We ran TM on monoclinic Mg2CdSe3 (No. 9) and found that its atomic volume is 27 Å3/atom.
When monoclinic Cd2PbHgSTe3 (No. 6) is calculated with DFT (PBEsol), the atomic volume is 34 Å3/atom.
We ran r2SCAN+D3(BJ)-ATM on KAuF6 (R-3) and found that its atomic volume is 14 Å3/atom. In the lab, KAuF6 (R-3m) shows a volume of 14.83 Å³/atom (diffraction).
When 2-MnP4 (P-1) is calculated with BLYP+U, the atomic volume is 16 Å3/atom. Experiment gives it a volume of 14.61 Å³/atom (diffraction).
When tetragonal YNiHgSn2 (No. 119) is calculated with optB86b-vdW, the atomic volume is 22 Å3/atom.
We ran DFT (r2SCAN) on HgZnSSe (Cm) and found that its atomic volume is 24 Å3/atom.
When orthorhombic RuPt2 (No. 63) is calculated with DFT (r2SCAN), the atomic volume is 15 Å3/atom.
When monoclinic MgCd3Se4 (No. 8) is calculated with PET-OMAD-S (machine-learned potential), the atomic volume is 28 Å3/atom.
We ran r2SCAN+SOC on Zr2InN MAX phase (-0.75% biaxial strain parallel to (0001)) and found that its atomic volume is 17 Å3/atom.
We ran vdW-DF-cx on tetragonal BaNi2Ga2 (No. 139) (remark: doubtful: it relaxed to a cell whose proportions differ from the given one's by over 8%) and found that its atomic volume is 18 Å3/atom.
We ran BEEF-vdW on In2GaP2As (I-4m2) and found that its atomic volume is 26 Å3/atom.
When tetragonal CdZr2Au3 (No. 123) is calculated with DFT (r2SCAN), the atomic volume is 19 Å3/atom.